| compound | space group | system | experiment | method | formation enthalpy [eV per atom] |
|---|---|---|---|---|---|
| Mn(C4H4N2)2(SeCN)2 | C2/m | - | - | r2SCAN+rVV10 | 0.0 |
| In0.378Ga0.622As | F-43m | random alloy | - | r2SCAN+rVV10 | -0.4 |
| NiMn0.5Rh0.5F6 | R-3 | statistically disordered mixed crystal | - | r2SCAN+U | -2.2 |
| Bi3InSe6 | R3m | - | - | r2SCAN+rVV10 | -0.5 |
| BiNbO4 | Cmc2_1 | - | - | DFT (r2SCAN) | -2.3 |
| CuP2O6 | C2/c | - | - | DFT (r2SCAN) | -2.0 |
| La2MoO6 | I4_1/acd | - | - | DFT (r2SCAN) | -3.2 |
| Ba5In4Te4S7 | Imm2 | - | - | r2SCAN+rVV10 | -1.6 |
| Hf3.75Sc1.25Ga3 | P6_3/mcm | statistically disordered mixed crystal | - | DFT (r2SCAN) | -0.5 |
| V1.75Mn0.25O5 | Pmmn | statistically disordered mixed crystal | - | r2SCAN+rVV10 | -2.4 |
| SnSb2Se5 | P1 | - | - | r2SCAN+rVV10 | -0.2 |
| SrMg2SbAs | P-3m1 | statistically disordered mixed crystal | - | r2SCAN+rVV10 | -1.0 |
| TlHgF6 | P-1 | - | - | r2SCAN+rVV10 | -1.6 |
| MnAsTe4 | P2/m | - | - | r2SCAN+rVV10 | -0.1 |
| alpha-quartz-type GaAsO4 | - | - | formation enthalpy = -240.6 kcal/mol, or -1.739 eV/atom (298 K) | DFT (r2SCAN) | -1.6 |
| Ga2ZrI6 | R-3 | - | - | r2SCAN+rVV10 | -0.7 |
| Gd2Ru2O7 | Fd-3m | - | - | DFT (r2SCAN) | -2.4 |
| In0.117Al0.883N | P6_3mc | statistically disordered mixed crystal | - | DFT (r2SCAN) | -1.4 |
| Ba0.233Sr0.767S3 | P-42_1m | statistically disordered mixed crystal | - | r2SCAN+rVV10 | -1.3 |
| LaNiSi2 | Cmcm | - | - | DFT (r2SCAN) | -0.8 |
| Ta0.5Hf0.5Al3 | I4/mmm | statistically disordered mixed crystal | - | DFT (r2SCAN) | -0.4 |
| Hf6C5N | C2/m | - | - | DFT (r2SCAN) | -1.3 |
| CdZnGe2As4 | I-4 | - | - | DFT (r2SCAN) | -0.2 |
| Pt2CrS6 | C2/m | - | - | r2SCAN+rVV10 | -0.5 |
| YCl3 | P-31c | - | YCl3 (C2/m): formation enthalpy = -1000 kJ/mol (298 K, evaluated from experimental literature data) | r2SCAN+rVV10 | -2.7 |
| ZrAl3-type MnPd3 | - | - | - | DFT (r2SCAN) | -0.4 |
| Cu0.75Ag0.25AlSe2 | I-42d | statistically disordered mixed crystal | - | DFT (r2SCAN) | -0.7 |
| Ta0.222Cr0.778Si2 | P6222 | random alloy | - | DFT (r2SCAN) | -0.2 |
| KUBr6 | Cc | - | - | r2SCAN+rVV10 | -1.6 |
| LaCo2AsN | Cmcm | - | - | DFT (r2SCAN) | -0.7 |
| Cu3SbS4 | Pmn21 | - | Cu3SbS4 (I-42m): formation enthalpy = -248 kJ/mol (powder, 298 K, EMF) | DFT (r2SCAN) | -0.3 |
| Ti2In0.75Ga0.25N | P6_3/mmc | statistically disordered mixed crystal | - | DFT (r2SCAN) | -1.2 |